Compound, Symmetry, System, measured, Functional, Remark, Result
lutetium trifluoride, "P-3c1, #165", "(0001) facet, 3.4 Å slab", -, PBEsol, -, ionization energy 8.55 eV
Na2 O3 Ta1, "C2/m, #12", "Cd_Na (site 2 of 3), on 1 of 12 sublattice sites", -, r2SCAN, -, lattice constant a 5.524 Å; lattice constant b 9.120 Å; lattice constant c 5.928 Å; mean distance from the doped site to its 6 nearest neighbours 2.428 Å; change in volume per atom 2.112 %
HfPtSe3Te, Pm, "sheet, 1 layer", -, PET-MAD-S 1.6 (machine-learned potential), doubtful: it includes the strain energy of another functional's geometry, formation energy -0.82 eV per atom
Al3 Cu2 Ni1, "P2/m, #10", "V_Al× (next to 6 Cu and 2 Ni), 24-atom supercell, elemental reference states", -, PBE, -, formation energy 0.96 eV
Mo1 Se1 Te1, "P6₃mc, #186", "ultrathin sheet, 2-layer slab", -, r2SCAN, -, calculated band gap 0.82 eV
C1 N4 Si2, "Aea2, #41", "(100) facet, 11.1 Å slab", -, HSE06@PBE, -, calculated band gap 5.13 eV
MgCuAl2, Cmcm, "(001) surface, 7.1 Å film", -, PBE, -, surface energy 1.30 J/m²
Al4 Cu1 Ni1 Pt2, "Amm2, #38", -, -, r2SCAN, -, density of states within about 0.4 eV of the Fermi level 0.274 states/eV per atom
Pd1 S1 Se1, "Pca2₁, #29", "(100) facet, 11.4 Å slab", -, PET-MAD-S 1.6 (machine-learned potential), -, surface energy 0.75 J/m²
S1 Se1 Te4 Y4, "Imm2, #44", "Bi_Te (site 1 of 2), on 1 of 12 sublattice sites", -, r2SCAN, -, substitution energy 2.34 eV
rock-salt lead(II) telluride, -, -, band gap = 0.31 eV (direct), HSE06@PBE, -, calculated band gap 1.12 eV
Zn3Si2GeN6, P31m, "(10-10) surface, 9.4 Å film", -, r²SCAN+D3(BJ), -, calculated smallest direct gap 1.012 eV
Zn2TeS, P-4m2, -, -, PET-MAD-S 1.6+D3(BJ) (machine-learned potential), -, highest zone-centre vibration of the computed cell 279.3 cm⁻¹; energy of mixing from ZnTe and ZnS in the F-43m structure 64.21 meV/atom
BeCdHgSe3, P3m1, "(11-20) surface, 6.1 Å film", -, LDA, doubtful: it includes the strain energy of another functional's geometry, surface energy 0.45 J/m²
C3 Cr1 Mo1 Ta1, "P3m1, #156", "N_C (next to 3 Cr and 3 Mo), (0001)-oriented, in-plane biaxial strain of +1%, 1 of 12 sites doped", -, r²SCAN+rVV10, doubtful: it includes the strain energy of another functional's geometry, substitution energy -1.54 eV
Ge4S2SeTe, -, "neutral Ge-on-Te antisite in a sheet, 32-atom cell, from the pure elements", -, r²SCAN+rVV10, doubtful: it includes the strain energy of another functional's geometry, formation energy 1.96 eV
Ga2TeSe, R3m, -, "GaTe0.5Se0.5 (alloy, monoclinic, C2/m): band gap = 1.8 eV (nanostructure, photoluminescence)", PBE0@PBE, "doubtful: the step to a band edge, which was taken from another method's bands, may not hold here", calculated smallest direct gap 1.081 eV
caesium triiodide, "Pnma, #62", -, band gap = 1.79 eV (single crystal), HSE06@PBE, -, calculated widest gap near the Fermi level 2.675 eV; calculated gap between filled and empty levels 2.675 eV
In1 N4 Sb1 Sr2, "C2/m, #12", -, -, PBE, -, formation energy -0.12 eV per atom
perovskite strontium tin oxide, "Pnma, #62", -, "optical gap = 3.88 eV (orthorhombic, powder, UV-Vis reflectance)", PBE, -, calculated band gap 1.79 eV
HfGe2, Cmcm, -, -, PBE, doubtful: it includes the strain energy of another functional's geometry, formation energy -0.46 eV per atom
rutile IrO2, -, "Bi substituting for Ir, 1 in 8", -, PET-MAD-S 1.6 (machine-learned potential), -, substitution energy 0.77 eV
C5 Ge3, "P-43m, #215", "Si_Ge, on 1 of 24 sublattice sites", -, PBE, -, substitution energy -1.36 eV
As1 Ga3 Sb2, "P3m1, #156", "(11-20) facet, 6.3 Å slab", -, PBE, doubtful: it includes the strain energy of another functional's geometry, surface energy 0.48 J/m²